compound  symmetry  case  theory  remark  result  experiment
thallium iridate (Tl2Ir2O7)  Imma  (011) surface plane  r2SCAN  -  surface energy σ 1.1 J/m^2  -
Fr2SrF4  Pbam  -  r2SCAN+rVV10  -  theoretical density 5.94 g/cc; E_compound − E_competing phases 52 meV per atom  -
Pb4La4Th5O20  Cmcm  face: (4 4 1)  r2SCAN  -  weighted surface energy of the Wulff shape 0.43 J/m^2; fractional area of the dominant set of symmetry-equivalent faces on the Wulff polyhedron 58 %; flatness of the equilibrium crystal shape 1.06; elongation of the Wulff polyhedron 1.87; equilibrium morphology sphericity 0.82; formation energy ΔEf for a 5 nm crystallite -3.168 eV atom⁻¹  -
Rb2GeBr4  P2_1/m  -  r2SCAN  -  atomic volume 37 Å^3/atom  -
potassium monoferrite (KFeO2)  P2_13  -  PBEsol  -  highest magnetic moment on any atom 3.03 μ_B; saturation magnetic polarisation Js 0.00 T; magnetic energy difference ΔE = E_other − EFM (lowest-energy other order) -806 meV per magnetic atom  KFeO2 (Pbca): ordered moment 3.91 μB (for Fe)
Na2ZrO3  C2/m  -  r2SCAN  -  energy gain on self-trapping of an excess electron 0.62 eV; electron polaron level below the CBM 1.99 eV; depth of the self-trapped electron level on Zr 1.99 eV  -
neodymium dioxymonocarbonate (Nd2O2(CO3))  Cmcm  neutral missing Nd atom (VNd)  r2SCAN  4f moments left out  net magnetic moment of the vacancy supercell relative to the pristine supercell 3 μ_B  -
Y2Te2S  R-3m  -  r2SCAN  -  rigidity modulus 14 GPa; Young's modulus 35 GPa  -
LiSr4B3N6  Im-3m  -  r2SCAN+U, at the ground state's structure  -  Ce(III) 5d level depth below EC (est.) 0.05 eV  -
PbAsO2I  Cc  (010) surface plane, against: water  band alignment (HSE06, as a correction to r2SCAN+rVV10)  -  band-edge margin for hydrogen production at pH 7 with the HSE06 hybrid functional 0.20 eV; VBM offset below the O₂/H₂O redox level at pH 7 (HSE06) 1.30 eV; limiting overpotential available for splitting neutral water on the most stable crystal face at the HSE06 level 0.20 eV  -
Na3La8CuNb4O24  P-1  -  r2SCAN  -  atomic volume 14 Å^3/atom  -
Sc3Hf2TiC4  P3m1  -  r2SCAN  -  formation energy from the elements -0.8 eV atom⁻¹  -